compound; space group; system; method; remark; computed bandgap [eV]; experiment
YLF (yttrium lithium fluoride); -; geometry optimized with r2SCAN; DD-r²SCANH with spin-orbit coupling; -; 13.7; optical gap = 10.7 eV (single crystal, reflection spectra)
cubic CsSnCl3; Pm-3m; on the r2SCAN+rVV10 structure; HISS; -; 1.3; band gap = 2.83 eV (cubic perovskite, powder, 300 K, UV-visible diffuse reflectance)
Pb3BiV3O12; Cc; geometry optimized with r2SCAN; HSE06 with spin-orbit coupling; -; 3.4; -
FeGe(OH)6; P1; -; HSEsol; -; 3.3; -
NiPS3; C2/m; on the r2SCAN+rVV10 structure; G0W0 from r²SCAN+U; -; 3.4; band gap = 1.6 eV
manganese bismuth telluride (Bi2MnTe4); R-3m; -; DFT (LDA); -; 0.0; band gap = 0.17 eV (single crystal, 30 K, infrared interband onset)
BaV6O11; P63/mmc; -; vdW-DF-cx; -; 0.0; -
CsHoZnTe3; Cmcm; on the r2SCAN+rVV10 structure; LC-ωPBE; 4f levels left out; 6.3; band gap = 2.12 eV (orthorhombic, approximate)
vacancy-ordered double perovskite cesium tellurium bromide; -; geometry: r2SCAN-rVV10; CAM-B3LYP; -; 4.9; optical gap = 1.9 eV (powder, absorption edge)
chalcopyrite zinc tin arsenide; I-42d; geometry: r2SCAN-rVV10; r²SCANh; -; 0.8; band gap = 0.7 eV
hexagonal YAlO3; P63/mmc; on the r2SCAN structure; evGW0; -; 6.4; -
CsBi3Se5; Pnma; on the r2SCAN+rVV10 structure; HSE06 with spin-orbit coupling; -; 0.9; -
rhombohedral bismuth triiodide; -; geometry: r2SCAN-rVV10; G0W0 from r²SCAN; -; 3.6; optical gap = 1.68 eV (UV-Vis)
xenotime yttrium phosphate; -; -; r²SCAN+D3; -; 6.6; optical gap = 8.55 eV (powder, 7 K, exciton peak in VUV luminescence excitation spectrum)
B1 potassium bromide; -; geometry: r2SCAN-rVV10; r²SCANh; -; 5.8; band gap = 7.6 eV
Ba3Bi2TeO9; P-3c1; geometry optimized with r2SCAN; an optimally tuned hybrid with spin-orbit coupling; -; 2.7; -
rubidium chlorate (RbClO3); R3m; -; rVV10; -; 4.9; -
orthorhombic lithium thioindate; -; geometry optimized with r2SCAN; G0W0 from r²SCAN; -; 3.9; band gap = 3.56 eV (295 K, optical transmittance)
CsInCl3; I4/m; -; AM05; it relaxed far from the starting structure; 1.7; optical gap = 2.9 eV (charge-ordered distorted double perovskite, 300 K, optical absorbance in diamond anvil cell)
orthoferrite YbFeO3; Pnma; -; r²SCAN+D4; -; 0.2; optical gap = 2.1 eV (orthorhombic)
olivine lithium magnesium phosphate; -; -; B3LYP; -; 7.8; -
HgIn2Te4; I-42m; on the r2SCAN+rVV10 structure; HSE06 with spin-orbit coupling; -; 0.9; band gap = 0.9 eV (defect stannite, single crystal, 300 K, direct, E perpendicular to c, electroreflectance)
BaYb2CuO5; Pnma; -; HSE06+D3; -; 3.1; -
tetragonal thallium monoselenide; I4/mcm; geometry: r2SCAN-rVV10; G0W0 from HSE06; -; 0.8; band gap = 0.74 eV (298 K)